Calculated properties

hybrid DFT (HSE06) predicts that N on O's site in CaZn(CO3)2 [R-3] (remark: further charges may be stable) has an acceptor ionization energy (-1/0) of 2.86 eV and an acceptor level (-1/0) below E$_c$ of 3.32 eV.
r²SCAN with HSE06 band edges gives $\mathrm{V_{Nb}}$ in GaNbO$_6$Sr$_2$ [I4/m] an unpaired electron count at charge +2 of 1, an unpaired electron count at charge +1 of 0.00, an unpaired electron count at charge -1 of 0.00 and an unpaired electron count at charge -5 of 0.00.
DFT (r2SCAN) predicts that the (101) surface of ZrVGe [I4/mmm] (ending in half a plane of V over Zr) has an E$_{surf}$ of 2.49 J m⁻².
r²SCAN+rVV10 with HSE06 band edges gives $\mathrm{V_{Pd}}$ in GePdS$_3$ [C2/m] (at the chemical potential limit most favorable to the defect) a ΔE$_f$(q = +2) with the Fermi energy at the VBM of 1.75 eV, a ΔE$_f$(q = +1) with the Fermi energy at the VBM of 1.77 eV, a ΔE$_f$(q = 0) with the Fermi energy at the VBM of 2.21 eV, a ΔE$_f$(q = -1) with the Fermi energy at the VBM of 3.02 eV and a ΔE$_f$(q = -2) with the Fermi energy at the VBM of 4.47 eV.
hybrid DFT (HSE06) predicts that a statistically disordered mixed crystal of Pb$_{0.257}$Ge$_{0.743}$Te [R3m] has a calculated energy band gap of 0.94 eV.
r²SCAN with HSE06 band edges predicts that $\mathrm{V_{Pd}}$ in H$_5$PdRb$_3$ [P4/mbm] has a zero-phonon line for electron capture in charge state +2 of 1.92 eV, an E$_{rel}$ (e⁻ capture at q = +2) of 1.00 eV, a luminescence band maximum for radiative capture of an electron by the defect with charge +2 of 0.92 eV and a spectral width of the emission at T = 300 K (e⁻ capture, initial q = +2) of 0.66 eV.
DFT (r2SCAN) gives the (101) surface of NpAu2Si2 [I4/mmm] (ending in Np over Au and, on the other side, ending in Au over Si) an average surface formation energy of 1.24 J m⁻² and a mean direction-averaged surface stress (tensile positive) of 1.1 N/m.
r²SCAN with HSE06 band edges gives $\mathrm{Ho_{Mg}}$ in Be$_2$MgS$_3$ [Cc] (remark: further charges may be stable) a non-4f unpaired-electron count for net charge +1 of 0.00 and a non-4f unpaired-electron count for net charge 0 of 1.
hybrid DFT (HSE06) gives $\mathrm{N_{Te}}$ in BiSbTe$_3$ [R3m] (position 3a, x/a = 0, y/b = 0, z/c = 0.82) an acceptor ionization energy (-1/0) of 0.00 eV and an acceptor level (-1/0) below E$_c$ of 0.64 eV.
r²SCAN+rVV10 predicts that the (021) surface of CsMnSe$_3$Sm [Cmcm] (terminated by half a plane of Sm over Se) (remark: 4f levels left out) has an energy of occupied surface states above the valence band maximum of 0.19 eV and a scalar surface stress ½ Tr f (positive if tensile) of 0.2 N/m.
DFT (r2SCAN) predicts that YTa3N6 [P21/m] has an atomization energy per atom with SOC of 6.91 eV per atom.
r²SCAN+rVV10 with HSE06 band edges predicts that $\mathrm{Ni_{In}}$ in Ba$_4$In$_2$Se$_5$Te$_2$ [P4/mbm] has a donor level (0/+1) above E$_v$ of 0.18 eV, a donor ionization energy (0/+1) of 2.48 eV, an acceptor ionization energy (-1/0) of 0.84 eV, an acceptor level (-1/0) below E$_c$ of 1.83 eV, a double acceptor level (-2/-1) above E$_v$ of 2.18 eV and a double acceptor level (-2/-1) below E$_c$ of 0.48 eV.
r²SCAN with HSE06 band edges predicts that interstitial K in KBePO4 [Pna21] (in the growth that favours it most) (remark: further charges may be stable) has a ΔE$_f$(q = +1) with the Fermi energy at the VBM of -2.22 eV.
hybrid DFT (HSE06) predicts that the $\mathrm{V_{Y}}$–$\mathrm{F_{O}}$ center in cubic yttrium oxide (remark: the host may rearrange around F_O–v_Y(+1)) has a transition level (-2/+1) above E$_v$ of 1.59 eV and a transition level (-2/+1) below E$_c$ of 4.07 eV.
DFT (r2SCAN) gives the (0001) surface of CaCu$_2$S$_2$ [P-3m1] (terminated by Cu over S) a perpendicular relaxation of the outermost copper atoms away from the slab's central plane of -0.37 Å.
hybrid DFT (HSE06) gives the (010) surface of calcium stannate (CaSnO$_3$) [Pnma] (terminated by CaO over O, from the bulk band edges) a VBM depth below vacuum of 5.95 eV. Experimentally, CaSnO3 (Pnma) has an ionisation energy of 8.305 eV (film, 12 nm, in situ UPS).
DFT (r2SCAN) predicts that neutral $\mathrm{V_{Ru}}$ in Rh$_3$RuTi$_4$ [P4/mmm] (Ru-rich regime) has a formation energy before relaxation of 2.34 eV and a total moment difference (final − initial) of 0.0 μ_B.
r²SCAN+rVV10 gives the (001) surface of ClH$_2$O$_2$Tm [P2$_1$/m] (terminated by Cl over H) an E$_{surf}$ of 0.41 J m⁻².
r²SCAN with HSE06 band edges predicts that $\mathrm{V_{O}}$ in orthorhombic perovskite strontium hafnate [Pnma] (crystallographic site 4c, frac. coords. [0.48, 0.25, 0.57]) (remark: further charges may be stable) has an emission bandwidth at 300 K for hole capture by a center of charge +1 of 0.61 eV.
r²SCAN with HSE06 band edges predicts that $\mathrm{Nb_{Hf}}$ in ordered Hf$_{0.25}$Zr$_{0.75}$O$_2$ [I-42m] has an unpaired electron count at charge +1 of 0.00, an unpaired electron count at charge 0 of 1 and an unpaired electron count at charge -1 of 2.
r²SCAN+rVV10 predicts that CuC$_6$O$_4$N$_8$H$_4$ [P-1] has a d$_{interlayer}$ (bulk) of 5.93 Å and a distance of closest approach between atoms of different layers of 2.58 Å.
hybrid DFT (HSE06) gives S on Br's site in Rb2(OH)Br [P21/m] a donor level (0/+1) above E$_v$ of 0.78 eV, a donor ionization energy (0/+1) of 4.27 eV, an acceptor ionization energy (-1/0) of 2.49 eV and an acceptor level (-1/0) below E$_c$ of 2.56 eV.
DFT (r2SCAN) gives the (100) surface of Nb2Cr2C3 [C2/m] (ending in half a plane of C over Nb) a work function Φ of 4.85 eV.
r²SCAN+rVV10 with HSE06 band edges predicts that interstitial Cd in Cd3ZnTe4 [I-42m] (in the growth that favours it most) (remark: further charges may be stable) has an energy of defect formation with the Fermi level at the gap centre of 1.38 eV.